DFT results

Q: What does HSE06+D3 give for HfPt₃Se₈ [#12]?
A: The calculated E_g^dir is 1.093 eV.

Task: estimate the r²SCAN+SOC result for a neutral vacant zirconium site (17-fold site) in Zr₅Pb₃P [#193] (36 atoms per supercell).
Answer: average DOS within approximately ±0.4 eV of the Fermi level 0.551 states/eV per atom

Task: estimate the DFT (r2SCAN) result for a silicon substitutional on antimony (site 4 of 4) in In₃AlSb₄ [#160] (site fraction 1/16).
Answer: calculated widest band gap in the vicinity of the Fermi level 0.473 eV and calculated energy gap between occupied and unoccupied states 0.000 eV

Task: estimate the HLE17 result for KBiS₂ [#164].
Answer: calculated band gap E_g 1.9 eV
When KBiS2 (R-3m) is measured, the band gap is 1.55 eV (powder, diffuse reflectance).

Task: estimate the DFT (PBEsol) result for a lutetium substitutional on strontium in SrH₄N₂ [#70] (site fraction 1/4) (remark: doubtful: it relaxed to a cell whose proportions differ from the given one's by over 8%).
Answer: total magnetization of the cell 0.332 μB and max. atomic spin moment m_s 0.006 μB

Q: What does DFT (r2SCAN) give for Fe₂Pd₈Sb [#12]?
A: The cell volume per atom is 15 Å³ per atom.

Q: What does DFT (r2SCAN) give for FeZrF₆ [#225] (remark: doubtful: the run may have ended in a false, metastable or unconverged electronic or spin state)?
A: The average DOS within approximately ±0.4 eV of the Fermi level is 0.504 states/eV per atom.

Task: estimate the DFT (PBEsol) result for the (010) surface of ZnInNO [Pmc21] (11.6 Å film).
Answer: conduction band minimum below the vacuum level 5.2 eV

Q: What does OFR2 give for a neutral vacant arsenic site (site 2 of 2) in Rb₂Cd₅As₄ [#63] (44 atoms per supercell)?
A: The calculated energy gap between occupied and unoccupied states is 0.000 eV.

Task: estimate the r²SCAN+SOC result for Y2CuGa [P4/mmm].
Answer: formation energy -0.5 eV per atom

Task: estimate the DFT (r2SCAN) result for a (010) slab of Ti₃Nb [#38] (thickness t = 6.3 Å).
Answer: work function φ 3.3 eV

Task: estimate the MACE-MPA-0 (machine-learned potential) result for a neutral nitrogen antisite on the carbon site in Cs₂FeNiC₆N₆ [#225] (32-atom simulation cell, with respect to the elemental phases).
Answer: defect formation enthalpy ΔH_f -0.2 eV

Task: estimate the SevenNet-0 (machine-learned potential) result for TiVO4 [Pmc21].
Answer: G_Hill 19.15 GPa, E_Hill 52.41 GPa, isotropic Poisson ratio (VRH) 0.368, longitudinal wave velocity of the polycrystalline aggregate 5.868 km/s, polycrystalline transverse sound velocity 2.681 km/s and elastic-constant Debye temperature T_D 350.5 K

Task: estimate the MGGAC result for a substitutional lanthanum impurity (14-fold site) in W [#223] (site fraction 1/32).
Answer: average DOS within approximately ±0.4 eV of the Fermi level 0.482 states/eV per atom

Q: What does hybrid DFT (HSE06) give for a silver substitutional on tin in rutile SnO₂ [#136] (site fraction 1/8) (remark: doubtful: a missing or small moment may come from starting with too little spin, or none)?
A: The calculated widest band gap in the vicinity of the Fermi level is 1.069 eV, the total magnetization of the cell is 0.000 μB and the max. atomic spin moment m_s is 0.000 μB.
Experiment gives undoped SnO2 (rutile, P42/mnm) a band gap of 3.8 eV (powder, UV-vis-NIR diffuse reflectance).

Q: What does DFT (PBEsol) give for a boron substitutional on phosphorus in CuPN₂ [#122] (site fraction 1/8)?
A: The total magnetization of the cell is 2 μB and the max. atomic spin moment m_s is 0.217 μB.

Task: estimate the PET-OMat-S (machine-learned potential) result for VMo₃ [#225].
Answer: bulk modulus B 237 GPa

Q: What does DFT-LDA give for Pt3Te2 [R32] (remark: doubtful: it includes the strain energy of another functional's geometry)?
A: The formation energy is -0.1 eV per atom.

Q: What does hybrid DFT (HSE06) give for CaScPt₂Al [#119]?
A: The average DOS within approximately ±0.2 eV of the Fermi level is 0.395 states/eV per atom.

Q: What does PET-OMat-S+D3(BJ) (machine-learned potential) give for a (112̄0) slab of HgZn₂S₃ [#156] (thickness t = 5.8 Å)?
A: The surface energy is 0.5 J m-2.

Task: estimate the DFT (r2SCAN) result for a (001) slab of Sc₂CuS [#63] (thickness t = 11.2 Å).
Answer: average DOS within approximately ±0.2 eV of the Fermi level 0.564 states/eV per atom

Task: estimate the DFT (PBEsol) result for Ca₆MgGa [#12].
Answer: length of lattice vector a 7.561 Å, b-axis length 7.565 Å and lattice constant c 10.06 Å

Task: estimate the HISS result for ZnSe [#160].
Answer: calculated band gap E_g 2.8 eV
Experimentally, ZnSe (phase not stated) has a band gap of 2.82 eV (direct, low temperature).

Q: What does DFT (r2SCAN) give for a (100) slab of K₂CuVSe₄ [#70] (thickness t = 6.9 Å)?
A: The mean nearest-neighbour distance is 2.569 Å, the slab thickness between the outermost nuclei is 6.233 Å and the minimum distance between any two atoms is 2.249 Å.

Task: estimate the hybrid DFT (HSE06) result for a (111) slab of Rh₆Al₂B [#225] (thickness t = 9.0 Å) (remark: doubtful: it includes the strain energy of another functional's geometry).
Answer: surface energy 1.9 J m-2

Task: estimate the vdW-DF3-opt2 result for a neutral native silicon interstitial in Sr₂Rh₂GeSi [#99] (24 atoms per supercell).
Answer: average DOS within approximately ±0.4 eV of the Fermi level 0.463 states/eV per atom

Task: estimate the HSE12s result for KBiSSe [#160].
Answer: calculated E_g^dir 2.309 eV

Task: estimate the rVV10 result for a sheet of NbSn2S6 [C2/m] (2 layers).
Answer: average DOS within approximately ±0.2 eV of the Fermi level 0.246 states/eV per atom

Task: estimate the vdW-DF-cx result for a tellurium substitutional on phosphorus in As₅P [#39] (site fraction 1/6) (remark: doubtful: it includes the strain energy of another functional's geometry).
Answer: ΔE_sub 0.3 eV

Q: What does DFT (r2SCAN) give for a (001) slab of Ti₂VC₂ [#12] (thickness t = 11.0 Å)?
A: The work function φ is 2.9 eV.

Task: estimate the DFT (PBEsol) result for a ruthenium substitutional on indium in NaCl-type InSe (site fraction 1/16) (remark: doubtful).
Answer: ΔE_sub 0.7 eV

Q: What does hybrid DFT (HSE06) give for a neutral vacant rhodium site in Mg₄Rh₂Ag₃ [#164] (36-atom simulation cell, with respect to the elemental phases) (remark: doubtful: it includes the strain energy of another functional's geometry)?
A: The defect formation enthalpy ΔH_f is 1.4 eV.